First-principles data

rutile CoF2 by DFT (PBE) (remark: in its own antiferromagnetic order) => net spin moment 0.00 μ_B/atom
CrCl2 (Pnnm) by BLYP (remark: it relaxed far from the starting structure; in its own antiferromagnetic order) => net spin moment 0.00 μ_B/atom
EuGa2Se4 (Fddd) by r2SCAN+D3 => net spin moment 0.00 μ_B/atom
Yb2CdS4 thiospinel by BLYP (remark: in its own antiferromagnetic order) => net spin moment 0.00 μ_B/atom
CeRhIn5 (P4/mmm) by r2SCAN+rVV10 (remark: in its own antiferromagnetic order) => net spin moment 0.00 μ_B/atom
monoclinic double perovskite Sr2YbNbO6 by revPBE+D3 => net spin moment 0.10 μ_B/atom
dwornikite (NiSO4·H2O) by DFT-LDA (remark: in its own antiferromagnetic order) => net spin moment 0.00 μ_B/atom
HfAu2 (I4/mmm) by vdW-DF3-opt2 => net spin moment 0.00 μ_B/atom
Ce2O3 (P-3m1) by r2SCANh (remark: in its own antiferromagnetic order) => net spin moment 0.00 μ_B/atom
hcp Tb by rev-vdW-DF2 (remark: 4f moments left out) => net spin moment 0.00 μ_B/atom; vs experiment: saturation moment per atom = 9.25 μB
GdPd3 (Pm-3m) by r2SCAN+D3 (remark: in its own antiferromagnetic order) => net spin moment 0.00 μ_B/atom; vs experiment: saturation moment per atom = 1.75 μB (cubic AuCu3 type, 1.8 K, isothermal magnetisation)
Mn3B4 (Immm) by HSEsol => net spin moment 1.14 μ_B/atom
BaFeSi4O10 (P4/ncc) by HSE06+D3 (remark: D3 may have made this false; in its own antiferromagnetic order) => net spin moment 0.00 μ_B/atom
Ba2CuTeO6 (C2/m) by SCAN (remark: in its own antiferromagnetic order) => net spin moment 0.00 μ_B/atom
A15 Nb3Ge (Pm-3n) by vdW-DF2 => net spin moment 0.00 μ_B/atom
pyrite-type RhSe2 by PBE0 => net spin moment 0.26 μ_B/atom
CaFeSi2O6 hedenbergite by hybrid DFT (HSE06) => net spin moment 0.40 μ_B/atom
Fe2P (P-62m) by revPBE => net spin moment 1.00 μ_B/atom; vs experiment: net moment = 0.98 μB/atom (by magnetisation measurements, on a single crystal)
beta-CoAl by r2SCAN0 (remark: in its own antiferromagnetic order) => net spin moment 0.00 μ_B/atom
L21 Ni2ZrAl by vdW-DF2 => net spin moment 0.00 μ_B/atom
CeOs4P12 (Im-3) by BLYP => net spin moment 0.00 μ_B/atom
bunsenite (NiO) by r2SCAN0 (remark: in its own antiferromagnetic order) => net spin moment 0.00 μ_B/atom
B2 YIr (Pm-3m) by LAK (remark: in its own antiferromagnetic order) => net spin moment 0.00 μ_B/atom
CoSb2O6 (P4_2/mnm) by hybrid DFT (HSE06) (remark: in its own antiferromagnetic order) => net spin moment 0.00 μ_B/atom
FePS3 (C2/m) by MS2 => net spin moment 0.00 μ_B/atom
full-Heusler Co2VGa by DFT (PBEsol) => net spin moment 0.50 μ_B/atom; vs experiment: saturation moment per atom = 0.48 μB
Y3Fe5O12 (Ia-3d) by DFT-LDA => net spin moment 0.25 μ_B/atom; vs experiment: saturation moment per atom = 0.251 μB (garnet, 0 K)
srebrodolskite (Ca2Fe2O5) by revTPSS (remark: in its own antiferromagnetic order) => net spin moment 0.00 μ_B/atom
C15 ZrMo2 (Fd-3m) by hybrid DFT (HSE06) => net spin moment 0.07 μ_B/atom
KEuSiS4 (P2_1) by BEEF-vdW => net spin moment 0.86 μ_B/atom
KYbSiS4 (P2_1) by vdW-DF2 (remark: in its own antiferromagnetic order) => net spin moment 0.00 μ_B/atom
CsOs2O6 (Fd-3m) by r2SCAN+D3 (remark: in its own antiferromagnetic order) => net spin moment 0.00 μ_B/atom